According to r2SCAN+U, PrMn2O5 (Pbam, #55) has a cell volume per atom of 11.8 Å3/atom. Experimentally, it has a volume of 11.64 Å³/atom (diffraction). According to r2SCAN, Ta2NbPt3 (Pmma, #51) has a cell volume per atom of 16.2 Å3/atom. According to r2SCAN, Tb5Ru2O12 (C2/m, #12) has a cell volume per atom of 13.2 Å3/atom. At the r2SCAN+U level, CuV2O6 (P-1) shows a cell volume per atom of 12.3 Å3/atom. According to r2SCAN, CsCl-type HfRu has a cell volume per atom of 16.9 Å3/atom. Experiment gives it a volume of 16.90 Å³/atom (diffraction). According to r2SCANh, Y3AlO6 (Cmc21, #36) has a cell volume per atom of 13.0 Å3/atom. According to r2SCAN, Ta5Re3 (Im-3m, #229) has a cell volume per atom of 16.5 Å3/atom. According to r2SCAN, La8Ir4Pd (C2/m, #12) has a cell volume per atom of 31.5 Å3/atom.